Computed values

Within GGA-PBE, Ba2YInSe5 (Cmc21) is found to have a heat of formation of -1.65 eV atom⁻¹.

Within BEEF-vdW, C15 ZrCr$_{2}$ (Fd$\bar{3}$m) is found to have an aggregate shear modulus of 55.1 GPa, an isotropic modulus of elasticity E of 150 GPa, a Poisson's ratio of a randomly oriented polycrystal of 0.360, an elastic stiffness constant C$_{11}$ of 247 GPa, an elastic stiffness constant C$_{12}$ of 146 GPa and an elastic stiffness constant C$_{13}$ of 146 GPa.

Within HSE06, corrected for spin-orbit coupling, mullite-type PbAlO(BO$_{3}$) is found to have a heat of formation of -2.35 eV atom⁻¹.

Within PBE+D3, covellite CuS (P6$_{3}$/mmc) is found to have a net magnetization of 0.00 Bohr magnetons per atom.

vacancy-ordered double perovskite Cs$_{2}$TeI$_{6}$ was studied in HSE, where its computed electronic band gap equals 2.06 eV. When Cs2TeI6 (Fm-3m) is measured, the optical gap is 1.59 eV (UV-vis reflectance).

L12-ordered Fe$_{3}$Pt was studied in r²SCAN, where its net magnetization equals 2.35 Bohr magnetons per atom. As measured, it has a saturation moment per atom of 2.2 μB (Cu3Au (L1_2) type, ordered, extrapolated to 0 K, magnetization).

hcp Mg (P63/mmc) was studied in r²SCAN, where its elastic stiffness constant C$_{33}$ equals 75.6 GPa, its elastic stiffness constant C$_{44}$ equals 22.7 GPa and its elastic stiffness constant C$_{66}$ equals 19.7 GPa. Measurements on it find a C33 of 61.7 GPa (hexagonal, single crystal, 293 K, ultrasonic), a C44 of 16.32 GPa (single crystal, 300 K) and a C66 of 16.9 GPa (hexagonal, single crystal, 298 K).

Co3Al2Si3O12 (Ia-3d) was studied in vdW-DF2 (remark: in its own antiferromagnetic order), where its net magnetization equals 0.00 Bohr magnetons per atom.

Within revPBE+D3, C15 GdAl$_{2}$ is found to have a bulk modulus B$_{0}$ of 84 GPa. Experimentally, it has a bulk modulus of 75.3 GPa.

Tl$_{2}$SeO$_{4}$ (Pnma) was studied in rVV10, where its heat of formation equals -0.88 eV atom⁻¹. Experimentally, it has a formation enthalpy of -151 kcal/mol (298 K).

CdCl2-type CoCl$_{2}$ was studied in GGA-PBE, where its m$_{spin}$(Co) equals 2.51 μ_B. Experimentally, it has an ordered moment of 3.1 μB (rhombohedral, for Co, neutron diffraction).

Cr$_{2}$AlC MAX phase (P6$_{3}$/mmc) was studied in r²SCAN+D3, where its m$_{spin}$(Cr) equals 1.27 μ_B and its m$_{spin}$(C) equals 0.09 μ_B.